DFT results

## antifluorite lithium sulfide(110) surface, t$_{film}$ = 12.0 Å
vdW-DF results
remark: doubtful: it includes the strain energy of another functional's geometry
surface energy: 0.68 J/m2

## Zr4GaCo [I422]
WC results
density of states within about 0.4 eV of the Fermi level: 1.269 states/eV per atom

## Mg$_{7}$Sb [No. 187], Ag dopant on a Mg site (Ag$_{Mg}$) (site 2 of 3), 1 of 42 replaced
optB88-vdW results
remark: doubtful
density of states within about 0.4 eV of the Fermi level: 0.381 states/eV per atom

## La4AgZn2Al [R-3m], Si substituting for Al, 1 in 4
HSE06 results
density of states within about 0.4 eV of the Fermi level: 0.771 states/eV per atom

## AlInP$_{2}$ [No. 6], Pb dopant on an In site (Pb$_{In}$) (site 3 of 3), 1 of 6 replaced
LDA results
theoretical gap between filled and empty levels: 0.000 eV

## W$_{2}$TaTi [No. 216]
PBEsol results
formation energy: -0.04 eV/atom

## V3W2Al [P4/mmm], neutral V-on-Al antisite, 24-atom cell, from the pure elements
PET-MAD-S 1.6 (machine-learned potential) results
formation energy: 0.19 eV

## PtTi$_{3}$Si$_{4}$ [No. 6], neutral Si vacancy (V$_{Si}$) (site 3 of 4), periodic cell with 32 atoms
HSE06 results
density of states within about 0.4 eV of the Fermi level: 0.377 states/eV per atom

## Mn$_{3}$Ge [No. 194]
TASK results
density of states within about 0.4 eV of the Fermi level: 0.543 states/eV per atom
spin polarisation near the Fermi level: -27.46 %
largest spin moment on one atom: 3.166 μB
expt.: ordered moment 2.5 μB (for Mn, roughly, at 100 K, by neutron diffraction, on a powder)

## wurtzite gallium arsenide [No. 186]
HISS results
theoretical widest gap near the Fermi level: 1.730 eV
theoretical gap between filled and empty levels: 1.730 eV
expt.: GaAs (phase not stated): band gap 1.43 eV (near room temperature)

## LaAsO4 [I41/a], Sn substituting for As, 1 in 4
optB88-vdW results
remark: doubtful: it includes the strain energy of another functional's geometry
substitution energy: 1.65 eV

## AgNa$_{2}$Cl$_{3}$(100) surface [No. 139], t$_{film}$ = 7.8 Å
AM05 results
surface energy: 0.29 J/m2

## yttrium hexaboride (YB$_{6}$) [No. 221], Mg dopant on an Y site (Mg$_{Y}$), 1 of 8 replaced
r2SCAN results
density of states within about 0.4 eV of the Fermi level: 0.116 states/eV per atom

## Ni3Si [Pm-3m], Cr substituting for Si, 1 in 8
HSE06 results
density of states within about 0.4 eV of the Fermi level: 0.250 states/eV per atom
spin polarisation near the Fermi level: 52.67 %
net spin moment of the cell: 10.22 μB
largest spin moment on one atom: 3.111 μB

## ScYSi [No. 139]
AM05 results
remark: doubtful: it includes the strain energy of another functional's geometry
formation energy: -0.71 eV/atom

## VTiNb$_{2}$S$_{5}$O$_{3}$ [No. 8]
optB86b-vdW+U results
remark: doubtful: it includes the strain energy of another functional's geometry
energy of mixing from Nb2TiVO8 and Nb2TiVS8 in the Cmmm structure: 31.04 meV/atom